We ran PET-MAD-S 1.6 (machine-learned potential) on a sheet of HfSTe (biaxially strained in plane by +1%) and found that its lowest optical phonon at the zone centre (negative if imaginary) is 95.20 cm⁻¹.

We ran SevenNet-l3i5 (machine-learned potential) on Ru2Co2Ni (R3m) and found that its lowest optical phonon at the zone centre (negative if imaginary) is 55.70 cm⁻¹.

We ran PBEsol on SrCaCo2O5 (Pmmm) ((001) biaxial strain, ε∥ = -2.4%, ε⊥ = 0) and found that its net magnetic moment is 0.55 μB/atom.

We ran LDA on NbRu2IrO8 (Cmm2) (under uniaxial strain of +1% in the [001] direction) and found that its volume is 10.6 Å³/atom.

When ZrCr4N5 (R-3m) is calculated with MACE-MPA-0 (machine-learned potential), the elastic constant C44 is 102.7 GPa, the Poisson's ratio (Hill average) is 0.309, the longitudinal speed of sound in a polycrystal is 6.772 km/s, the transverse speed of sound in a polycrystal is 3.563 km/s and the elastic Debye temperature is 561.0 K.

When TiMoCN (P3m1) is calculated with MACE-MPA-0 (machine-learned potential), the elastic constant C44 is 85.59 GPa, the Poisson's ratio (Hill average) is 0.338, the longitudinal speed of sound in a polycrystal is 8.281 km/s, the transverse speed of sound in a polycrystal is 4.100 km/s and the elastic Debye temperature is 630.6 K.

We ran PBE on LaIr3 (R-3m) ((0001) biaxial strain, ε∥ = +1.6%, ε⊥ = 0) and found that its computed band gap is 0.00 eV. As measured, unstrained LaIr3 (R-3m) has a band gap of 0 eV (a metal, no gap).

When a sheet of GeSnSe4 (biaxially strained in plane by +0.8%) is calculated with LDA (remark: doubtful: the gap is so narrow that the bands may be inverted), the mean electron effective mass is 0.40 m_e.

We ran GFN1-xTB (tight binding) on GeSi3 (P3m1) (under uniaxial strain of -0.8% in the [0001] direction) and found that its energy relative to the unstrained cell is 0.661 meV/atom and its uniaxial stress, positive in tension is -1.182 GPa.

We ran PBE on CaMgNH (I4_1md) ((100)-plane biaxial strain: +1.5%) and found that its volume is 13.9 Å³/atom.

When ZrGeSi2O8 (C2) is calculated with SevenNet-l3i5+D3(BJ) (machine-learned potential), the shear modulus (Hill average) is 17.04 GPa, the Young's modulus (Hill average) is 32.38 GPa, the Poisson's ratio (Hill average) is -0.050, the longitudinal speed of sound in a polycrystal is 3.284 km/s, the transverse speed of sound in a polycrystal is 2.377 km/s and the elastic Debye temperature is 303.6 K.

We ran rev-vdW-DF2 on Sn2SeTe (Pmn2_1) (remark: doubtful: the gap is so narrow that the bands may be inverted) and found that its mean electron effective mass is 0.19 m_e.

When Na3Ag2 (P4/mmm) is calculated with PBE, the density of states within about 0.2 eV of the Fermi level is 0.287 states/eV per atom.

We ran PBEsol on rock-salt GeS (under 5 GPa) and found that its computed band gap is 0.00 eV. Experiment gives GeS (Pnma) at ambient pressure a band gap of 1.59 eV (single crystal, room-temperature absorption).

We ran LDA on 4H-ZnS (P6_3mc) ((0001)-plane biaxial strain: -0.8%) and found that its volume is 18.5 Å³/atom. In the lab, unstrained ZnS (4-layer polytype, P63mc) shows a volume of 19.81 Å³/atom (diffraction).

When rock-salt BaS is calculated with GW (G0W0@PBE), the computed smallest direct gap is 3.530 eV. In experiments on it, the smallest direct gap is 3.94 eV (NaCl type, single crystal, 2 K, direct gap at X point).

We ran r2SCAN on CsCl-type PdIn and found that its volume is 17.5 Å³/atom.

When Fe2CuNi5 (Pmmm) (+0.5% biaxial strain in the (001) plane) is calculated with PBE, the density of states within about 0.2 eV of the Fermi level is 0.767 states/eV per atom, the spin polarisation near the Fermi level is -54.83 %, the largest spin moment on one atom is 2.920 μB, the energy relative to the unstrained cell is 0.356 meV/atom and the mean in-plane stress, positive in tension is 1.056 GPa.

We ran PBEsol on In2AlN2Sb (P3m1) (remark: doubtful) and found that its density of states within about 0.2 eV of the Fermi level is 0.237 states/eV per atom.

When a sheet of GeSb2SeTe3 (+1% biaxial strain in its plane) is calculated with PET-OMAD-S (machine-learned potential), the energy relative to the unstrained cell is 1.169 meV/atom and the mean in-plane stress, positive in tension is 0.847 N/m.

We ran PBE+D3(BJ) on HgO (P3_221) and found that its volume is 16.9 Å³/atom. Experimentally, HgO (Imm2) has a volume of 16.13 Å³/atom (diffraction).

When Si2CGe (R3m) ((0001)-plane biaxial strain: -1.6%) is calculated with PBE, the lattice constant a is 3.393 Å, the lattice constant c is 18.15 Å, the density is 3.877 g/cm³, the mean distance to the nearest neighbour is 2.039 Å, the shortest distance from Si to its first shell of neighbours is 1.913 Å and the longest distance from Si to its first shell of neighbours is 2.030 Å.

When SnSiO4 (Cmmm) (+1% biaxial strain in the (001) plane) is calculated with SevenNet-0 (machine-learned potential), the energy relative to the unstrained cell is 2.438 meV/atom and the mean in-plane stress, positive in tension is 3.773 GPa.

We ran PBEsol on a sheet of WSeTe (+2.25% uniaxial strain along the shortest lattice vector, other dimensions fixed) (remark: doubtful) and found that its ionization energy is 5.36 eV.

When Al2NP (P3m1) is calculated with PET-MAD-S 1.6 (machine-learned potential), the shear modulus (Hill average) is 67.54 GPa, the Young's modulus (Hill average) is 171.2 GPa, the elastic constant C11 is 202.6 GPa, the elastic constant C12 is 70.98 GPa, the elastic constant C13 is 73.49 GPa and the elastic constant C33 is 275.1 GPa.

We ran TPSS on D023 HfAl3 and found that its formation energy is -0.41 eV/atom. In the lab, it shows a formation enthalpy of -148 kJ/mol (give or take 0.021, at 300 K, by direct drop calorimetry).

When MnCoV2O6 (R3) is calculated with PBE+U, the volume is 10.7 Å³/atom.

When GeO2 (C2/c) ((001)-plane biaxial strain: +1%) is calculated with PET-OMAD-S (machine-learned potential), the volume is 16.1 Å³/atom. In experiments on unstrained GeO2 (P42/mnm), the volume is 9.23 Å³/atom (diffraction).

When KCrVO4 (Pmmn) is calculated with PBE+U, the largest spin moment on one atom is 2.940 μB.

When Ag2Ta2P3Cl3 (Amm2) is calculated with WC, the formation energy is -0.49 eV/atom.

We ran PBEsol on a sheet of HfZrSn2Se8 (lattice parameters set to HfZrSn2S8 values) and found that its computed smallest direct gap is 0.448 eV.

We ran r2SCAN on Zn4GeSi3N8 (P-4) ((110)-plane biaxial strain: +1.6%) (remark: doubtful) and found that its hole mass (harmonic mean over directions) is 1.406 m_e.